First-principles data

formula  space group  system  method  remark  result  measured
CaO$_{32}$SSc$_7$V$_7$  Cm, no. 8  -  hybrid DFT (HSE06)  -  density ρ 3.69 g/cc; E$_{hull}$ (compound itself excluded from the hull) 17 meV per atom  -
ZnBeSe2  Pna21  -  r2SCAN+rVV10  -  net magnetization 0.00 Bohr magnetons per atom  -
NbW$_3$  Cmcm, no. 63  -  DFT (r2SCAN)  -  atomic volume 16.3 Å³ per atom  -
AsCs$_3$S$_4$  Pnma, no. 62  -  hybrid DFT (HSE06)  -  calculated E$_g$ (direct) 3.47 eV  -
CuFeS2  P-4m2  -  hybrid DFT (HSE06)  -  calculated E$_g$ (direct) 1.64 eV  CuFeS2 (I-42d): smallest direct gap 0.76 eV (film, spectroscopic ellipsometry)
Al$_3$B$_{16}$Hf$_{11}$  P-6m2, no. 187  element: Al  DFT (r2SCAN)  -  γ (most stable face and termination) 1.84 J m-2; electron work function for the energetically most favorable surface orientation and termination 4.16 eV; proportion of aluminum on the lowest-energy crystal face as viewed from above 93 %  -
N$_9$Ta$_3$W$_4$  P-31m, no. 162  -  DFT (r2SCAN)  -  density ρ 13.42 g/cc; E$_{coh}$ per atom 6.96 eV/atom; DOS at the Fermi level 0.14 per eV per atom  -
Cd3Zn2TeSe4  Imm2  -  G0W0 with spin-orbit coupling  -  calculated energy gap 1.49 eV  -
BeO$_5$SiTh  P2$_1$/c, no. 14  -  DFT (r2SCAN)  -  formation energy from the elements -3.43 eV/atom  -
ordered Mg$_{0.2}$Hg$_{0.8}$S  I-4, no. 82  -  r2SCAN+rVV10  -  G 14 GPa; Young's modulus 40 GPa  -
La5Tl3  I4/mcm  -  DFT (r2SCAN)  -  formation energy from the elements -0.48 eV/atom  -
MoNi$_2$O$_6$  P4$_2$/mnm, no. 136  -  r2SCAN+U  -  net magnetization 0.00 Bohr magnetons per atom  -
Ga$_{12}$La$_4$Pd  Im-3m, no. 229  -  DFT (r2SCAN)  -  bulk modulus B$_0$ 75 GPa  -
CsRa3TaO6  R-3c  -  DFT (r2SCAN)  -  density ρ 8.28 g/cc; E$_{hull}$ (compound itself excluded from the hull) 33 meV per atom; E$_{coh}$ per atom 5.48 eV/atom  -
AlP  P4/nmm  -  r2SCAN+rVV10  -  density ρ 2.31 g/cc; E$_{hull}$ (compound itself excluded from the hull) 355 meV per atom; E$_{coh}$ per atom 4.02 eV/atom  AlP (F-43m): cohesive energy 198 kcal/mol; AlP (cubic, F-43m): density 2.4 g/cm³ (300 K)
CoIr$_2$Zn  P-6m2, no. 187  -  DFT (r2SCAN)  -  atomic volume 13.3 Å³ per atom  -
ordered Mg$_{0.75}$Cd$_{0.25}$Te$_{0.75}$S$_{0.25}$  R3m, no. 160  -  HSE06+D3  -  calculated E$_g$ (direct) 2.61 eV; calculated electronic band gap E$_g$ with SOC included 2.36 eV; density ρ 4.22 g/cc; E$_{hull}$ (compound itself excluded from the hull) 114 meV per atom  -
Ba$_3$Nb$_2$NiO$_9$  P-3m1, no. 164  -  DFT (r2SCAN)  -  formation energy from the elements -2.96 eV/atom  -
double perovskite MgMoO$_6$Sr$_2$  I4/m, no. 87  -  r2SCAN+U  -  density ρ 5.29 g/cc  -
CaGaSe$_8$Y$_3$Zn(120)  Pmn2$_1$, no. 31  -  r2SCAN+rVV10  -  surface energy 0.68 J m-2  -
B$_2$Mo$_2$W  Pmmn, no. 59  -  RPBE  −1.65 eV on another face  adsorption energy of atomic nitrogen at the GGA-RPBE level -0.78 eV  -
Zn2Ti3O8  P63mc  -  hybrid DFT (HSE06)  -  calculated E$_g$ (direct) 4.12 eV  -
Li$_2$O$_3$Pb  C2/c, no. 15  -  G0W0 with spin-orbit coupling  -  calculated energy gap 2.56 eV  -
F$_6$Li$_2$Sn  P-31m, no. 162  -  hybrid DFT (HSE06)  -  calculated energy gap 7.85 eV  -